Simulation summary

Hf2ZrIr6Pt3 (C2/m, No. 12), +0.75% isotropic strain within the (001) plane; PET-OMat-S (machine-learned potential); strain energy: 2.998 meV atom⁻¹; average of the two in-plane principal stresses (tension taken as positive): 4.006 GPa
alpha-germanium monoselenide (Pnma, No. 62), under uniaxial strain of +0.5% in the [010] direction; rVV10; strain energy: 0.083 meV atom⁻¹; uniaxial stress (tension positive): 0.213 GPa
Mo2Al (Cmcm, No. 63); DFT (PBEsol); bulk modulus B0: 212 GPa
KAgF2 (R-3m); r2SCAN meta-GGA (remark: without LO-TO splitting); highest Γ-point phonon frequency: 475 cm⁻¹
AgMn2GaTe4 (I-42m, No. 121); PBEsol+DMFT (remark: not the ground state); maximum long-time d-shell magnetic moment in the paramagnetic phase: 4.804 Bohr magnetons; maximum instantaneous local moment of a d shell: 4.825 Bohr magnetons
HfSi2C3 (P3m1, No. 156); DFT (PBEsol) (remark: without LO-TO splitting); highest Γ-point phonon frequency: 842 cm⁻¹
L12 TiPt3 (Pm-3m); r2SCAN meta-GGA; lowest ω_opt(Γ) (< 0 if imaginary): 101.8 cm⁻¹
Al5P3BiSb (R3m, No. 160); r2SCAN meta-GGA; formation energy: -0.40 eV per atom
LaZrB4 (P6/mmm, No. 191); PET-OMAD-S (machine-learned potential); C44: 253.7 GPa; Poisson's ratio from the Hill-averaged bulk and shear moduli: 0.069; longitudinal wave velocity of the polycrystalline aggregate: 9.360 km/s; S-wave velocity of the polycrystalline material: 6.369 km/s; Debye temperature derived from elastic moduli: 912.2 K
V2MoN3 (R32, No. 155); DFT-LDA; formation energy: -1.59 eV per atom
CsRbCd2As2 (P4mm); MGGAC; orientationally averaged effective hole mass (harmonic average): 0.525 m_e
Ca4Bi2O (I4/mmm), +1.5% shear strain between [100] and [001]; DSH; computed VBM–CBM gap: 1.67 eV
AlPO4 (aluminum orthophosphate) (I-4, No. 82); r2SCAN+rVV10; computed minimum vertical band gap: 6.517 eV
stannite copper cadmium germanium sulfide; PET-MAD-S 1.6 (machine-learned potential) (remark: without LO-TO splitting); highest Γ-point phonon frequency: 355 cm⁻¹; vs measured: Cu2CdGeS4 (Pmn21): highest zone-centre phonon 388 cm⁻¹ (powder, 295 K, micro-Raman)
Y2TeSe (R3m), +1.5% uniaxial strain along [11-20], other dimensions held; BEEF-vdW; DOS within ~0.2 eV of EF: 0.218 states/eV per atom; strain energy: 1.878 meV atom⁻¹; uniaxial stress (tension positive): 1.511 GPa
AuInSe2 (R3m, No. 160); WC; computed VBM–CBM gap: 0.00 eV